Crystal  Symmetry  Case  Functional  Remark  Result  experiment
tetragonal MgMnO8Se2  No. 119  Mg_Se^× (site 2 of 2), simulation box of 36 atoms  HSE06 hybrid DFT  doubtful  computed maximum bandgap in the neighbourhood of the Fermi energy 1.964 eV  -
monoclinic AlInN4ScY  No. 10  Y_Sc^×, simulation box of 32 atoms  rSCAN  -  computed maximum bandgap in the neighbourhood of the Fermi energy 1.850 eV; computed E_LUMO − E_HOMO 1.850 eV  -
trigonal ordered Ga0.75Al0.25Se  No. 156  As_Se (site 5 of 8), site fraction 1/24  r²SCAN0  -  computed maximum bandgap in the neighbourhood of the Fermi energy 0.912 eV; computed E_LUMO − E_HOMO 0.000 eV  -
beta-FeO4S  -  -  PBEsol0  -  computed maximum bandgap in the neighbourhood of the Fermi energy 4.632 eV; computed E_LUMO − E_HOMO 4.632 eV; largest atomic spin magnetic moment 3.565 μ_B  FeO4S (orthorhombic, Cmcm): ordered moment 4.1 μB (for Fe, 4.2 K)
cubic O8Sr6Zr  No. 225  P_O (6-fold site), dopant: P, 6.25%  r2SCAN meta-GGA  -  computed maximum bandgap in the neighbourhood of the Fermi energy 2.869 eV; computed E_LUMO − E_HOMO 0.000 eV  -
Y2CSe  P63/mmc  neutral Y vacancy, 32-atom cell  LAK  -  computed maximum bandgap in the neighbourhood of the Fermi energy 0.550 eV; computed E_LUMO − E_HOMO 0.000 eV  -
trigonal Cl6KLiMn  No. 149  Cl_i^×, simulation box of 27 atoms  DSH  doubtful  computed maximum bandgap in the neighbourhood of the Fermi energy 2.076 eV  -
monoclinic Cd3Mg3SSe5  No. 8  -  AM05  -  computed maximum bandgap in the neighbourhood of the Fermi energy 1.538 eV; computed E_LUMO − E_HOMO 1.538 eV  -
monoclinic Ga2In3N8Y3  No. 6  -  revPBE0  -  computed maximum bandgap in the neighbourhood of the Fermi energy 2.464 eV; computed E_LUMO − E_HOMO 2.464 eV  -
In4Ga3AlN8  Cmm2  Pb substituting for In (site 3 of 3), 1 in 8  HSE06 hybrid DFT  -  computed maximum bandgap in the neighbourhood of the Fermi energy 1.204 eV; computed E_LUMO − E_HOMO 0.000 eV  -
triclinic Ca2Cl2NiO10Te4  No. 2  -  DD-RSH-CAM  -  computed maximum bandgap in the neighbourhood of the Fermi energy 5.556 eV; computed E_LUMO − E_HOMO 5.556 eV; largest atomic spin magnetic moment 1.840 μ_B  -
Ba2GeO4  I4/mmm  Na substituting for Ba, 1 in 10  SOGGA11  -  computed maximum bandgap in the neighbourhood of the Fermi energy 3.171 eV; computed E_LUMO − E_HOMO 0.000 eV  -
MgCdTe2  Pmc21  Se substituting for Te (site 1 of 2), 6.25% Se  HSE06 hybrid DFT  -  computed maximum bandgap in the neighbourhood of the Fermi energy 2.292 eV; computed E_LUMO − E_HOMO 2.292 eV  -
tetragonal GeO8Ti3  No. 115  Ta_Ti (site 1 of 2), site fraction 1/12  HSE06 hybrid DFT  doubtful: the k-mesh, or the interpolation on it, may be too coarse  computed maximum bandgap in the neighbourhood of the Fermi energy 3.467 eV; total spin moment m_s of the cell 0.000 μ_B; largest atomic spin magnetic moment 0.000 μ_B  -
cubic La2O3  No. 206  Ta_La (site 1 of 2), site fraction 1/16  DD-r²SCANH  -  computed maximum bandgap in the neighbourhood of the Fermi energy 4.351 eV; computed E_LUMO − E_HOMO 0.000 eV; total spin moment m_s of the cell 2 μ_B; largest atomic spin magnetic moment 0.043 μ_B  La2O3 (C-form, Ia-3): optical gap 5.6 eV (film, onset of strong absorption, UV absorption edge)
rhombohedral Ba3NaO6Ta  No. 167  Sb_Ta, site fraction 1/4  HSE06 hybrid DFT  -  computed maximum bandgap in the neighbourhood of the Fermi energy 5.046 eV; computed E_LUMO − E_HOMO 5.046 eV  -
orthorhombic Br3Cs4H  No. 65  H_i^×, simulation box of 32 atoms  HSE06 hybrid DFT  -  computed maximum bandgap in the neighbourhood of the Fermi energy 2.574 eV; computed E_LUMO − E_HOMO 0.573 eV; total spin moment m_s of the cell 1 μ_B; largest atomic spin magnetic moment 0.024 μ_B  -
Mg3Cd2Zn2O7  Cm  -  HSE06 hybrid DFT  -  computed maximum bandgap in the neighbourhood of the Fermi energy 2.330 eV; computed E_LUMO − E_HOMO 2.330 eV  -
triclinic BiO5PPb  No. 2  -  HSE06 hybrid DFT  -  computed maximum bandgap in the neighbourhood of the Fermi energy 4.725 eV; computed E_LUMO − E_HOMO 4.725 eV  -
monoclinic Al5InSb6  No. 6  V_In^×, simulation box of 48 atoms  r2SCAN meta-GGA  -  computed maximum bandgap in the neighbourhood of the Fermi energy 1.076 eV; computed E_LUMO − E_HOMO 0.000 eV  -
monoclinic ordered BeCl1.5I0.5  No. 8  Ga_Be, site fraction 1/12  HISS  -  computed maximum bandgap in the neighbourhood of the Fermi energy 2.639 eV; computed E_LUMO − E_HOMO 1.772 eV; total spin moment m_s of the cell 1 μ_B; largest atomic spin magnetic moment 0.336 μ_B  -
ZrCuSiAs-type AsLaOZn  -  Cd_Zn, site fraction 1/8  HSE06 hybrid DFT  -  computed maximum bandgap in the neighbourhood of the Fermi energy 1.435 eV; computed E_LUMO − E_HOMO 1.435 eV  undoped AsLaOZn (tetragonal ZrCuSiAs-type, P4/nmm): band gap 1.5 eV (quoted from earlier work)
beta-NaFeO2-type MgN2Si  -  B_Si, site fraction 1/8  HISS  -  computed maximum bandgap in the neighbourhood of the Fermi energy 4.743 eV; computed E_LUMO − E_HOMO 1.242 eV; total spin moment m_s of the cell 1 μ_B; largest atomic spin magnetic moment 0.459 μ_B  undoped MgN2Si (Pna21): band gap 5.6 eV (X-ray emission and absorption)
skippenite (Bi2Se2Te)  R-3m  I substituting for Se, 1 in 14  HSE06+D3(BJ)  -  computed maximum bandgap in the neighbourhood of the Fermi energy 1.101 eV; computed E_LUMO − E_HOMO 0.000 eV  undoped Bi2Se2Te (alloy, R-3m): band gap 0.25 eV (ARPES at 10-80 K)